Crystal & Symmetry & Case & Functional & Remark & Result & experiment \\
\hline
Mg$_2$Zn$_2$STe$_3$ & Pmm2 & - & MS0 & - & enthalpy of formation -0.79 eV per atom & - \\
K$_2$PdBr$_4$ & I4/mmm & - & GGA-PBEsol & without LO-TO splitting & maximum zone-center phonon frequency (no LO-TO splitting) 257 cm⁻¹ & K2PdBr4 (P4/mmm): highest zone-centre phonon 254 cm⁻¹ (powder, far-infrared spectrum) \\
B2 TiRu & - & - & RPA@PBEsol & doubtful: it includes the strain energy of another functional's geometry & enthalpy of formation -0.78 eV per atom & formation enthalpy -154 kJ/mol (by calorimetry) \\
rhombohedral Al$_4$C$_3$ & - & uniaxial [1$\bar{1}$00] strain of -4.5% & optB88-vdW & - & energy relative to the unstrained structure 22.11 meV per atom; uniaxial stress (+ tensile, − compressive) -13.59 GPa & - \\